Simulation summary

Calculations on La₃₆WMo₅O₇₂ [P1̄] with r2SCAN yield a volume of 16.0 Å³/atom.
With r2SCAN+rVV10, we obtain for AgMg2GaTe4 [I-42m] a volume of 31.8 Å³/atom.
With PBEsol, we obtain for Pb₇ZnZr₈O₂₄ [P1] a volume of 14.3 Å³/atom.
With r2SCAN, we obtain for Ti3Al5 [Pmmm] a volume of 15.8 Å³/atom.
Calculations on Cs₂Te₄O₉ [I4̄2d] with HSE06 yield a volume of 20.3 Å³/atom.
With HSE06, we obtain for CuCd₂GaTe₄ [I4̄2m] a volume of 31.4 Å³/atom.
As measured, CsAu3Ga2 (Pnma) has a volume of 22.58 Å³/atom (293 K, diffraction). With r2SCAN, we obtain for CsAu₃Ga₂ [Pnma] a volume of 22.9 Å³/atom.
With r2SCAN, we obtain for Ti₄SiN₃ [P6₃/mmc] a volume of 10.9 Å³/atom.
With HSEsol, we obtain for Ag4Cu4Al8OTe15 [P1] a volume of 27.9 Å³/atom.
With r2SCAN, we obtain for YCoO₃ [Pnma] a volume of 10.2 Å³/atom.
Calculations on Hg₂₄Zn₇TcSe₃₂ [I4̄2m] with r2SCAN+rVV10 yield a volume of 27.3 Å³/atom.
With r2SCAN+rVV10, we obtain for RhAsTe [P2₁3] a volume of 19.7 Å³/atom.
With r2SCAN+U, we obtain for Cs₃RaCu₄(SO₄)₈ [P1] a volume of 14.6 Å³/atom.
Calculations on V₂Pd₅Pt₅ [C2/m] with r2SCAN+rVV10 yield a volume of 14.6 Å³/atom.
With r2SCAN+U, we obtain for YCu₈Mn₇O₁₆ [P1̄] a volume of 12.0 Å³/atom.
Calculations on SrCa₃Ni [P1̄] with r2SCAN+rVV10 yield a volume of 35.8 Å³/atom.
With r2SCAN, we obtain for Ruddlesden–Popper Sr₃Zr₂O₇ [Cmc2₁] a volume of 14.8 Å³/atom.
When CaCu3Mn4O12 (Im-3) is measured, the volume is 9.49 Å³/atom (diffraction). With r2SCAN, we obtain for A-site-ordered perovskite CaCu₃Mn₄O₁₂ a volume of 9.3 Å³/atom.
With r2SCANh, we obtain for Ga12Al4P15N [R3m] a volume of 19.5 Å³/atom.
Calculations on Mg3Hg12RuS16 [Fmm2] with r2SCAN+rVV10 yield a volume of 24.4 Å³/atom.
With r2SCAN, we obtain for MgRhBi₂ [P3̄m1] a volume of 24.0 Å³/atom.
Calculations on Zr₄BC₃ [Pm3̄m] with r2SCAN yield a volume of 13.4 Å³/atom.
With r2SCAN, we obtain for BiScO₄ [I4₁md] a volume of 13.0 Å³/atom.
With r2SCAN, we obtain for Sc₂GaGe [Amm2] a volume of 19.4 Å³/atom.
Calculations on YCoSn [Pnma] with r2SCAN yield a volume of 21.1 Å³/atom.
Calculations on Er₂Ir₂In [P4/mbm] with r2SCAN yield a volume of 20.7 Å³/atom.
As measured, In2O(PO4) (P-1) has a volume of 12.28 Å³/atom (diffraction). With r2SCAN+rVV10, we obtain for In₂O(PO₄) [P1̄] a volume of 12.3 Å³/atom.
Calculations on PbSi₃Te₄ [Pm3̄m] with r2SCAN+rVV10 yield a volume of 27.1 Å³/atom.
With r2SCAN, we obtain for SrMgAg₂ [Pmma] a volume of 25.5 Å³/atom.
Calculations on TlAg₇Cd₁₆Ga₈S₃₂ [Cm] with r2SCANh yield a volume of 23.7 Å³/atom.
Calculations on KNbWO6 [Ima2] with r2SCAN yield a volume of 15.8 Å³/atom.
With r2SCANh, we obtain for CoPt₇N₁₆ [R3̄] a volume of 9.1 Å³/atom.